Computed values

HSE06 run on Ca₄PtP₂ (R-3m, rhombohedral) finished: volume per atom = 24.5 Å3/atom
r2SCAN run on beryllium dichloride (BeCl₂) (Ia-3d, cubic) finished: volume per atom = 25.8 Å3/atom; vs measured: BeCl2 (Ibam): volume = 22.58 Å³/atom (diffraction)
r2SCAN run on Ba₂La₂Cu₂ZnSiO₁₀ (Aea2, orthorhombic) finished: volume per atom = 13.7 Å3/atom
r2SCAN run on PaRe (Cmcm, orthorhombic) finished: volume per atom = 21.1 Å3/atom
r²SCAN+rVV10 run on NaBiV2O6 (P4mm) finished: volume per atom = 12.5 Å3/atom
HSE06 run on copper monoselenide (CuSe) (C2/c, monoclinic) finished: volume per atom = 23.3 Å3/atom; vs measured: CuSe (P63/mmc): volume = 19.31 Å³/atom (diffraction)
r2SCAN run on LiFeCoGe (I-4m2, tetragonal) finished: volume per atom = 11.9 Å3/atom
r²SCAN+rVV10 run on ordered Cd₀.₅Zn₀.₅Cl₂ (Cmcm, orthorhombic) finished: volume per atom = 23.9 Å3/atom
PBE run on Pb₂S₄O₆(SO₄) (C2, monoclinic) finished: volume per atom = 17.4 Å3/atom
PBE run on Nb₂IrB₂ (Immm, orthorhombic) finished: volume per atom = 12.2 Å3/atom
r2SCAN run on Mg2Co3Ni (P63/mmc) finished: volume per atom = 13.1 Å3/atom
PBE run on yttrium(III) hydroxide (Y(OH)₃) (R3c, rhombohedral) finished: volume per atom = 11.5 Å3/atom; vs measured: Y(OH)3 (P63/m): volume = 8.59 Å³/atom (diffraction)
HSEsol run on Fr₄RbAu₅ (P4/m, tetragonal) finished: volume per atom = 37.8 Å3/atom
r2SCAN run on MnBeP (Pnma) finished: volume per atom = 11.9 Å3/atom
r²SCAN+rVV10 run on Tl₄HgTeSe₂ (Ibam, orthorhombic) finished: volume per atom = 30.1 Å3/atom
r2SCAN run on Ba4Nb2O9 (Imm2) finished: volume per atom = 17.3 Å3/atom
r2SCAN run on PdTa₂S₆ (C2/m, monoclinic) finished: volume per atom = 18.9 Å3/atom; vs measured: volume = 19.25 Å³/atom (diffraction)
r2SCAN run on Cu₄Mn₇O₁₆ (C222₁, orthorhombic) finished: volume per atom = 10.2 Å3/atom
r²SCAN+rVV10 run on InCrSe₃ (P-3m1, trigonal) finished: volume per atom = 24.5 Å3/atom
r2SCAN run on KCa2Fe4As4F2 (I4/mmm) finished: volume per atom = 18.4 Å3/atom
r²SCAN+D4 run on CI₆Cl₃ (Cm, monoclinic) finished: volume per atom = 37.8 Å3/atom
r2SCAN run on Li₅Ir₂Ga₂ (P-3m1, trigonal) finished: volume per atom = 13.5 Å3/atom
HSE06 run on chromium monoxide (CrO) (P4₂/mmc, tetragonal) finished: volume per atom = 11.7 Å3/atom
r²SCAN+rVV10 run on PbFe₂Te₄ (C2/m, monoclinic) finished: volume per atom = 30.8 Å3/atom